Calculated properties

Calculations on HfP2S6 [No. 43] (-0.5% biaxial strain in the (001) plane) with DFT-PBEsol yield a calculated smallest direct gap of 2.321 eV. Calculations on Ge2Si [C2/m] (+0.5% biaxial strain in the (001) plane) with PET-MAD-S 1.6 (machine-learned potential) (remark: without LO-TO splitting) yield a highest zone-center phonon of 452 cm⁻¹. With DFT-PBEsol, we obtain for cubic lanthanum oxide (+2.4% biaxial strain in the (111) plane) an energy relative to the unstrained cell of 11.85 meV/atom and a mean in-plane stress, positive in tension of 4.279 GPa. With DFT-PBE, we obtain for Sc4InAl3N8 [No. 12] (+0.5% uniaxial strain along [100]) a volume of 10.6 Å³ per atom. With r²SCAN+rVV10, we obtain for CdSnO2 [No. 99] (at 1.5 GPa) a calculated band gap of 0.60 eV. With DFT-PBE, we obtain for Li6O2ClBr [No. 123] (+2.4% uniaxial strain along [001]) a static dielectric constant of 16.0. With DFT-PBEsol, we obtain for In2GeSiO7 [Cm] (+1.5% uniaxial strain along [100]) a volume of 12.5 Å³ per atom. With DFT (LDA), we obtain for rock-salt SnSe [Fm-3m] (-0.75% uniaxial strain along [001]) (remark: without LO-TO splitting) a highest zone-center phonon of 61 cm⁻¹. Calculations on YSc2InN4 [P2/m] with r²SCAN+D3(BJ) (remark: without LO-TO splitting) yield a highest zone-center phonon of 636 cm⁻¹. When unstrained SrTiO3 (Pm-3m) is measured, the volume is 11.91 Å³/atom (diffraction). With AM05, we obtain for cubic SrTiO3 [Pm-3m] (-0.5% uniaxial strain along [001]) a volume of 11.9 Å³ per atom. Calculations on Ru2N [P42/mnm] with DFT (r2SCAN) yield a density of 10.36 g/cm³, a mean distance to the nearest neighbour of 1.969 Å, a lattice constant a of 4.970 Å, a lattice constant c of 2.803 Å and a mean distance from the Ru site to its 3 nearest neighbours of 2.047 Å. Calculations on CsRbGe2Br6 [Pm] (on the lattice of CsRbGe2I6) with DFT (r2SCAN) yield a calculated band gap of 3.64 eV. Calculations on KTiS2 [No. 166] with DFT-PBE yield a volume of 21.1 Å³ per atom. Calculations on Sr3ZrOsO7 [I4mm] with DFT-PBEsol yield a density of states within about 0.4 eV of the Fermi level of 0.278 states/eV per atom and a spin polarisation near the Fermi level of 0.10 %. Calculations on Sr2RhO2S2 [No. 44] (-0.75% uniaxial strain along [001]) with DFT-PBE yield a lattice constant a of 4.028 Å, a lattice constant b of 4.553 Å, a lattice constant c of 14.21 Å, a density of 4.768 g/cm³, a mean distance to the nearest neighbour of 2.284 Å and a shortest distance from S to its first shell of neighbours of 2.353 Å. Calculations on trichromium silicide (Cr3Si) [No. 225] (+2% biaxial strain in the (110) plane) with MACE-MPA-0 (machine-learned potential) yield an energy relative to the unstrained cell of 7.429 meV/atom and a mean in-plane stress, positive in tension of 5.025 GPa. With DFT-PBE, we obtain for Hf2MoCN2 [P3m1] (on the lattice of Ti2MoCN2) a calculated band gap of 0.00 eV. Calculations on ordered NaI0.75Cl0.25 [No. 221] with PBE+D3 (remark: doubtful: it includes the strain energy of another functional's geometry) yield a formation energy of -1.64 eV per atom. With PET-OMat-S (machine-learned potential), we obtain for Ba2ScTaO6 [P4/mmm] a shear modulus (Hill average) of 90.72 GPa, a Young's modulus (Hill average) of 224.2 GPa, an elastic constant C11 of 288.2 GPa, an elastic constant C12 of 84.82 GPa, an elastic constant C13 of 78.31 GPa and an elastic constant C33 of 223.3 GPa. With DFT-PBE, we obtain for D019 Ti3Ga [P63/mmc] (+1.5% biaxial strain in the (0001) plane) a lowest optical phonon at the zone centre (negative if imaginary) of 127.3 cm⁻¹. With DFT (LDA), we obtain for SiO2 [P6222] an energy relative to the P6422 structure of 0.00 meV/atom. Calculations on ordered Sn0.25Si0.75C [No. 215] (+1.6% uniaxial strain along [111]) with DFT (LDA) yield a hole mass (harmonic mean over directions) of 0.618 m_e, an energy relative to the unstrained cell of 3.962 meV/atom and a uniaxial stress, positive in tension of 6.981 GPa. Calculations on SrCaTi2O6 [No. 121] with DFT-PBEsol yield a volume of 11.4 Å³ per atom. Calculations on Zr2VRu3Si3 [Amm2] (-1.5% uniaxial strain along [100]) with DFT-PBEsol yield a volume of 14.8 Å³ per atom. Calculations on CoNi2Si6 [No. 71] (+2% uniaxial strain along [100]) with PET-OMat-S (machine-learned potential) yield a volume of 13.1 Å³ per atom. Calculations on La2YLuO6 [No. 156] (at 1.5 GPa) with HSE06@PBE yield a calculated smallest direct gap of 5.710 eV. Calculations on TiMoAl [No. 156] with DFT-PBE (remark: without LO-TO splitting) yield a highest zone-center phonon of 312 cm⁻¹. With r²SCANh, we obtain for Y2HfGeO7 [Cm] (at 5 GPa) a calculated band gap of 3.76 eV. With PET-MAD-S 1.6 (machine-learned potential), we obtain for W3GeSi5 [No. 44] (-1.6% biaxial strain in the (001) plane) an energy relative to the unstrained cell of 10.10 meV/atom and a mean in-plane stress, positive in tension of -7.769 GPa. With DFT (r2SCAN), we obtain for CdHgSSe [P3m1] a calculated band gap of 0.22 eV. Calculations on ordered Si0.5Sn0.5 [No. 156] with HSEsol yield a calculated band gap of 0.91 eV. Calculations on Fe3SSe2 [No. 194] with MACE-MPA-0 (machine-learned potential) (remark: doubtful: it relaxed to a cell whose proportions differ from the given one's by over 8%) yield a lowest optical phonon at the zone centre (negative if imaginary) of -50.32 cm⁻¹.